CoGaNi$_{2}$ in P4/mmm, no. 123, -3% uniaxial strain along [001] by MACE-MPA-0 (machine-learned potential) (remark: without LO-TO splitting) -> top zone-centre optical mode 249 1/cm
Cd$_{2}$S$_{3}$TeZn$_{2}$ in P3m1, no. 156 by PET-OMAD-S (machine-learned potential) (remark: without LO-TO splitting) -> top zone-centre optical mode 320 1/cm
Sr2Ca2Bi2S in I4/mmm by PBEsol (remark: without LO-TO splitting) -> top zone-centre optical mode 397 1/cm
ordered Rb$_{0.5}$Li$_{0.5}$Br in Immm, no. 71 by r2SCAN (remark: without LO-TO splitting) -> top zone-centre optical mode 371 1/cm
AlGa$_{2}$In$_{2}$Sb$_{5}$ in I$\bar{4}$m2, no. 119 by PBEsol (remark: without LO-TO splitting) -> top zone-centre optical mode 314 1/cm
Au$_{2}$CuGa$_{3}$Sn$_{3}$Zr$_{3}$ in P$\bar{1}$, no. 2, -3% biaxial strain in the (010) plane, other dimensions held by PBEsol (remark: without LO-TO splitting) -> top zone-centre optical mode 253 1/cm
Cu$_{2}$Pd$_{2}$Zn in I4/mmm, no. 139 by r2SCAN (remark: without LO-TO splitting) -> top zone-centre optical mode 222 1/cm
SbScSe in P4/nmm, no. 129 by r2SCAN (remark: without LO-TO splitting) -> top zone-centre optical mode 240 1/cm
LiO (lithium peroxide) in P$\bar{6}$m2, no. 187, +3% shear strain between [0001] and [11-20] by PBEsol (remark: without LO-TO splitting) -> top zone-centre optical mode 838 1/cm; vs experimental value: unstrained LiO (P63/mmc): highest zone-centre phonon 790 cm⁻¹ (powder, Raman)
CaNi$_{3}$Sc$_{2}$ in P4/mmm, no. 123 by PBEsol (remark: without LO-TO splitting) -> top zone-centre optical mode 265 1/cm
orthorhombic tungsten phosphide by PET-OMat-S (machine-learned potential) (remark: without LO-TO splitting) -> top zone-centre optical mode 408 1/cm
CdS$_{2}$Sn in Amm2, no. 38, on the lattice of PbSnS2 by r2SCAN+rVV10 (remark: without LO-TO splitting) -> top zone-centre optical mode 247 1/cm
Ni$_{3}$O$_{6}$Pt in R3, no. 146, +1% biaxial strain in the (0001) plane by r2SCAN (remark: without LO-TO splitting) -> top zone-centre optical mode 624 1/cm
Ni2AuZn in Cmmm by vdW-DF3-opt2 (remark: without LO-TO splitting) -> top zone-centre optical mode 261 1/cm
KNa4F5 in R-3m by PET-MAD-S 1.6 (machine-learned potential) (remark: without LO-TO splitting) -> top zone-centre optical mode 386 1/cm
AlV$_{2}$ in I4/mmm, no. 139 by r2SCAN (remark: without LO-TO splitting) -> top zone-centre optical mode 356 1/cm
Mg$_{4}$N$_{6}$PTa in Cm, no. 8 by r2SCAN (remark: without LO-TO splitting) -> top zone-centre optical mode 933 1/cm
BIn$_{2}$NSb$_{2}$ in Cm, no. 8 by PET-OMat-S (machine-learned potential) (remark: without LO-TO splitting) -> top zone-centre optical mode 948 1/cm
SiSn in Iba2 by r2SCAN (remark: without LO-TO splitting) -> top zone-centre optical mode 404 1/cm
CdFO$_{2}$Sb in P2$_{1}$/m, no. 11, +0.5% biaxial strain in the (100) plane by HSE06+D3(BJ) (remark: without LO-TO splitting) -> top zone-centre optical mode 689 1/cm
H$_{6}$IrRbSr in F$\bar{4}$3m, no. 216, on the lattice of CsSrIrH6 by PBEsol (remark: without LO-TO splitting) -> top zone-centre optical mode 1986 1/cm
B20 ruthenium monosilicide, -3% biaxial strain in the (111) plane by GAM (remark: without LO-TO splitting) -> top zone-centre optical mode 511 1/cm
PdAg2 in P-3m1 by PBEsol (remark: without LO-TO splitting) -> top zone-centre optical mode 186 1/cm
AgLiSe$_{4}$SiZn in I$\bar{4}$, no. 82 by HISS+SOC (remark: without LO-TO splitting) -> top zone-centre optical mode 449 1/cm